DFT results

MnSO4 (space group Cmcm) by LDA+U => net spin moment 0.83 μB per atom
hexagonal cadmium(II) selenide by LDA => me* 0.04 m₀; vs measured: electron mass = 0.13 m_e (at Γ)
Co₆Pd (space group C2/m) by PET-OMat-S (machine-learned potential) => cell volume per atom 11.6 A^3/atom
HfNbTi2O8 (space group Pmmm) by r2SCAN => length of lattice vector a 3.050 Å, length of lattice vector b 6.651 Å, c lattice constant 6.681 Å, calculated density 6.067 g/cm³, average distance from each atom to its closest neighbor 1.992 Å, smallest first-neighbour distance of oxygen 1.969 Å
BaSrNI (space group R3m) by PBEsol => G_VRH 21.95 GPa, modulus of elasticity (Hill average) 56.20 GPa, elastic tensor component C11 72.55 GPa, elastic tensor component C12 28.46 GPa, elastic tensor component C13 25.06 GPa
HfZr₃O₈ (space group P4̄m2) by MACE-MPA-0 (machine-learned potential) => cell volume per atom 11.6 A^3/atom
NbWMo₂ (space group P2/m), -1% biaxial strain in the (001) plane by PBE => cell volume per atom 16.2 A^3/atom
Ti₄Al₂CN (space group P3̄m1) by PET-OMat-S (machine-learned potential) => cell volume per atom 13.6 A^3/atom
In₂Ga₂SeTe₃ (space group Fmm2), +5.4% shear strain between [010] and [100] by SevenNet-l3i5 (machine-learned potential) => total energy per atom referenced to zero strain 0.800 meV/atom, shear component of the stress tensor 0.247 GPa
RhCo (space group P6̄m2) by r2SCAN => DOS within ~0.2 eV of EF 0.817 states/eV per atom, Fermi-surface average of vF 4.473 10⁵ m/s, spin polarization around the Fermi energy -50.02 %, largest on-site spin moment 2.127 μ_B
Cu2InGaO4 (space group P-3m1), +2.4% biaxial strain in the (10-10) plane by PBE => c lattice constant 11.93 Å, calculated density 5.944 g/cm³, average distance from each atom to its closest neighbor 1.944 Å, smallest first-neighbour distance of oxygen 1.891 Å, longest O bond length in the first coordination shell 2.122 Å, strain perpendicular to the (101̄0) plane -2.266 %
Ge₉Si (space group R3m) by GFN1-xTB (tight binding) => cell volume per atom 24.1 A^3/atom
dhcp aluminium, started as P63/mmc by LAK => cell volume per atom 15.9 A^3/atom; vs measured: Al (Fm-3m): volume = 16.41 Å³/atom (diffraction)
MgZn₂O₃ (space group P3m1), P3m1 order with 33% unlike pairs by BLYP => total energy minus that of the P3m1 configuration in which 17% of pairs are unlike -2.739 meV/atom
Y₂Sc₄GaN₇ (space group R3m) by PBE (remark: doubtful: the gap is so narrow that the bands may be inverted) => mh* (harmonic average over directions) 0.561 m₀
D022 vanadium trialuminide (space group I4/mmm) by LAK => Fermi-surface average of vF 2.271 10⁵ m/s
α-quartz silicon(IV) oxide by r2SCAN+rVV10 => me* 0.49 m₀; vs measured: SiO2 (amorphous): electron mass = 0.5 m_e (film, tunnelling effective mass, thermally grown thin oxide, Fowler-Nordheim tunnelling)
TaWCr2P4 (space group Amm2), at 3 GPa by rSCAN => cell volume per atom 13.5 A^3/atom
GeSi₃ (space group R3m), +3% biaxial strain in the (0001) plane, other dimensions held by PBEsol => total energy per atom referenced to zero strain 23.79 meV/atom, mean in-plane stress σ∥ (positive = tensile) 5.639 GPa
GaAlB₂P₄ (space group Pmm2) by rVV10 => me* 0.71 m₀
LiGaO2 (space group P4/mmm), +0.8% uniaxial strain along [001] by LDA => mean lateral strain ε_lat -0.183 %
Cr₂S₃O₁₀ (space group P2₁/m) by PBE+U => length of lattice vector a 4.924 Å, length of lattice vector b 8.552 Å, c lattice constant 10.50 Å, lattice parameter β (conventional cell) 97.20 °
GeSi₃O₈ (space group C2), +1% biaxial strain in the (001) plane by LAK => calculated Eg^dir 5.475 eV
YScAl2O6 (space group P-3m1) by PBE => mh* (harmonic average over directions) 1.188 m₀